AgMg11Ni12O24 (space group Cm) by r2SCAN+U (remark: the magnetic order is undecided) -> largest atom-resolved magnetic moment 1.69 μ_B, magnetic polarization J 0.13 T, FM stabilisation energy against the most favourable competing order -58.2 meV per magnetic atom
GaClF2 (space group P-1, triclinic) by DD-RSH-CAM -> calculated band gap energy E_g from DD-RSH-CAM 7.40 eV
La2MgSi2 (space group P4/mbm, tetragonal) by r²SCAN -> crystallographic density D_x 4.67 g/cm³, energy above the convex hull of competing phases -53 meV atom⁻¹, energy of cohesion 4.51 eV atom⁻¹, DOS at E_F 0.36 per eV per atom
B3AsP2 (space group P3m1, trigonal), (11-20) slab by r2SCAN+rVV10 -> surface energy σ 1.71 J/m²
WSeS (space group P-6m2) by HSE06+D3 -> calculated direct band gap 1.50 eV, calculated SOC-corrected band gap 1.14 eV, crystallographic density D_x 9.17 g/cm³, energy above the convex hull of competing phases 12 meV atom⁻¹ [measured: WSeS (P3m1): optical gap 1.89 eV (film, 1 layer, 4 K, reflectance contrast and photoluminescence); WSeS (alloy, P63/mmc): optical gap 1.77 eV (1 layer, micro-photoluminescence peak)]
ZrTaSi2PS (space group P21/m) by r²SCAN -> crystallographic density D_x 6.68 g/cm³, energy above the convex hull of competing phases 261 meV atom⁻¹, energy of cohesion 5.65 eV atom⁻¹, DOS at E_F 0.27 per eV per atom
Zr30In4BCBi18 (space group Pmc21, orthorhombic) by r²SCAN -> magnetic moment per atom 0.00 μ_B/atom
Mg2V2C (space group P-3m1) by DFT-LDA -> magnetic moment per atom 0.00 μ_B/atom
Cu2SnTe3 (space group Imm2, orthorhombic) by r2SCAN+rVV10 -> Wulff shape elongation 1.02, equilibrium crystal shape (ECS) flatness 1.01, fractional area of the dominant set of symmetry-equivalent faces on the Wulff polyhedron 33 %, weighted surface energy of the Wulff shape 0.45 J/m², formation energy ΔE_f for a 5 nm crystallite -0.049 eV atom⁻¹, equilibrium crystal shape (ECS) sphericity Ψ 0.94
GaCl2F (space group P-1, triclinic) by TASK -> calculated difference between the minimum direct gap and the fundamental gap with the TASK functional 0.08 eV
Cs2Cu2TiGeO6 (space group P21/m, monoclinic) by HSE -> calculated direct band gap 3.56 eV, calculated SOC-corrected band gap 3.51 eV
LaYO3 (space group R-3, rhombohedral) by r2SCAN+U ΔSCF, scaled to measurement -> estimated energy of the first Ce³⁺ 4f–5d absorption band 2.88 eV
CuGaGeTe4 (space group I-4) by r2SCAN+rVV10 -> bulk modulus 37 GPa
KCo3O6 (space group Pmm2, orthorhombic) by r²SCAN -> E_f -1.34 eV atom⁻¹
Te2S (space group C2, monoclinic) by HSE -> calculated direct band gap 1.43 eV
EuIn2Ga8HfF36 (space group C2) by r²SCAN (remark: the magnetic order is undecided) -> largest atom-resolved magnetic moment 6.44 μ_B, magnetic polarization J 0.12 T, magnitude of the spin polarisation P at the Fermi energy 74 %, FM stabilisation energy against the most favourable competing order 0.0 meV per magnetic atom
CdBe4Te5 (space group I-4m2, tetragonal) by G0W0@r2SCAN (with r2SCAN's spin-orbit coupling added) -> calculated minimum direct band gap (G0W0+SOC) 2.66 eV, calculated direct QP gap minus fundamental QP gap (G_0W_0, SOC included) 0.00 eV
Sc3CoSb2 (space group Pnma), (201) surface by r²SCAN -> surface energy σ 1.06 J/m²
Zr36Cd18N19 (space group P3m1) by GGA-PBEsol -> E_f -1.08 eV atom⁻¹
FrGeCl3 (space group Pm-3m, cubic) by r2SCAN+rVV10 -> cell volume per atom 29.1 Å³ per atom
Ag3AuRu2(SO4)6 (space group P-1) by r²SCAN (remark: the magnetic order is undecided) -> largest atom-resolved magnetic moment 0.83 μ_B, magnetic polarization J 0.05 T, magnitude of the spin polarisation P at the Fermi energy 100 %
TiMnIr2 (space group Fm-3m, cubic) by r²SCAN -> largest atom-resolved magnetic moment 3.94 μ_B, magnetic polarization J 0.99 T, magnitude of the spin polarisation P at the Fermi energy 19 %, FM stabilisation energy against the most favourable competing order 63 meV per magnetic atom
Ir2TiAl (space group P4/mmm, tetragonal) by r²SCAN -> E_f -1.00 eV atom⁻¹
Lu2SeS2 (space group Pbcn) by r2SCAN+rVV10 -> bulk modulus 77 GPa